First-principles data

Hf<sub>5</sub>Ga<sub>2</sub>N<sub>3</sub> [R-3m, no. 166]
functional: GAM
density of states within about 0.4 eV of the Fermi level: 0.323 states/eV per atom

RhPtNiAl<sub>3</sub> [P4mm, no. 99], (110)-oriented surface, 4.1 Å thick film
functional: SevenNet-0 (machine-learned potential)
surface energy: 1.39 J/m²

Hf<sub>5</sub>Sn<sub>3</sub> [P6<sub>3</sub>/mcm, no. 193], neutral B interstitial, 32-atom simulation cell
functional: hybrid DFT (HSE06)
density of states within about 0.4 eV of the Fermi level: 0.416 states/eV per atom

Ti4AlSb [C2/m]
functional: DFT (r2SCAN)
lattice constant a: 9.530 Å
lattice constant b: 3.710 Å
lattice constant c: 6.207 Å
density: 5.437 g/cm³
mean distance to the nearest neighbour: 2.821 Å
β of the conventional cell: 108.8 °

HfV<sub>6</sub>P<sub>4</sub> [P-6m2, no. 187], neutral Hf on the vanadium site (4-fold site), 33-atom simulation cell
functional: DFT (r2SCAN)
mean outward shift of the defect site's first shell of neighbours: 0.106 Å
largest shift of a host atom: 0.133 Å

Co<sub>2</sub>PdNi<sub>2</sub> [I4/mmm, no. 139]
functional: hybrid DFT (HSE06)
density of states within about 0.2 eV of the Fermi level: 0.446 states/eV per atom
spin polarisation near the Fermi level: -48.71 %
largest spin moment on one atom: 2.229 μB

ordered Cd<sub>0.6</sub>Hg<sub>0.2</sub>Zn<sub>0.2</sub>S [R3m, no. 160], (11-20)-oriented surface, 8.1 Å thick film
functional: SOGGA
electron affinity: 4.33 eV

WMoSn [I4/mmm]
functional: DFT-PBEsol
volume: 18.4 Å³ per atom

BeCu<sub>2</sub>I<sub>4</sub> [I-42m, no. 121], (101)-oriented surface, 10.5 Å thick film
functional: hybrid DFT (HSE06)
theoretical band gap: 3.97 eV

NbO [Pm-3m, no. 221], C atom occupying an O lattice site, substitution level 1/12
functional: DFT-PBEsol
density of states within about 0.4 eV of the Fermi level: 0.327 states/eV per atom

Al4Hf2NbC6 [R-3m], Zr substituting for Hf, 1 in 8
functional: BEEF-vdW
density of states within about 0.4 eV of the Fermi level: 0.190 states/eV per atom

Mn3ReO6 [P21/c]
functional: TASK
remark: not the ground state; doubtful: the cells may be in different spin or electronic states, so their differences needn't come from the stated change
largest spin moment on one atom: 4.569 μB
experimental value: ordered moment 4.5 μB (for Mn, the largest, on the perovskite's A sites, at 10 K, by neutron diffraction, on a powder)

TaNi<sub>2</sub>Al<sub>5</sub> [I4/mmm, no. 139], (100)-oriented surface, 5.9 Å thick film
functional: DFT (r2SCAN)
density of states within about 0.2 eV of the Fermi level: 0.391 states/eV per atom

BaCaCdPAs [Cmc21], (100) surface, 8.7 Å film
functional: DFT-PBEsol
theoretical band gap: 0.82 eV

Ni<sub>7</sub>In<sub>3</sub> [C2/m, no. 12], (100)-oriented surface, 13.0 Å thick film
functional: PET-OMat-S (machine-learned potential)
surface energy: 1.26 J/m²

InAlPSb [P3m1], (11-20) surface, 8.5 Å film
functional: HISS
electron affinity: 3.63 eV

Y<sub>3</sub>BiTe<sub>2</sub> [C2/m, no. 12], (100)-oriented surface, 12.3 Å thick film
functional: MS-B86bl
work function: 3.08 eV

YVO<sub>4</sub> [I4<sub>1</sub>/amd, no. 141], Sc atom occupying a vanadium lattice site, substitution level 1/6
functional: DD-r²SCANH
theoretical widest gap near the Fermi level: 2.986 eV
theoretical gap between filled and empty levels: 0.000 eV
net spin moment of the cell: 2 μB
largest spin moment on one atom: 0.454 μB
experimental value: undoped YVO4 (I41/amd): band gap 3.7 eV (phosphor host, Eu activated)

HgBr2 [P-3m1], neutral Cu interstitial, 27-atom cell, Br-rich
functional: vdW-DF2
remark: doubtful: it includes the strain energy of another functional's geometry
formation energy: 0.70 eV

Ti<sub>5</sub>Co<sub>7</sub> [P-3m1, no. 164], (10-10)-oriented surface, 8.2 Å thick film
functional: MACE-MPA-0 (machine-learned potential)
surface energy: 2.29 J/m²

NbSi<sub>4</sub>C<sub>5</sub> [I-4m2, no. 119], neutral missing C atom (site 3 of 3), 50-atom simulation cell
functional: r²SCAN+D3(BJ)-ATM
density of states within about 0.4 eV of the Fermi level: 0.188 states/eV per atom

Ag<sub>12</sub>InSn<sub>2</sub> [I4/m, no. 87]
functional: PET-OMat-S (machine-learned potential)
formation energy: -0.03 eV per atom

PbB2Se4 [I422], (100) surface, 7.4 Å film
functional: DFT-PBEsol
surface energy: 0.23 J/m²

Sc2Te3 [P-1], neutral Te vacancy (site 1 of 6), 40-atom cell
functional: DFT (r2SCAN)
remark: doubtful: the moment doesn't fit the electron count, so bands are partly filled on this k-mesh
net spin moment of the cell: 1.815 μB
largest spin moment on one atom: 0.204 μB